Nd2Zn17 (R-3m): theory against experiment

### Volume
| source | value | notes |
|---|---|---|
| r2SCAN meta-GGA | 15.87 Å³/atom | calculated |
| measured | 16.47 Å³/atom | diffraction |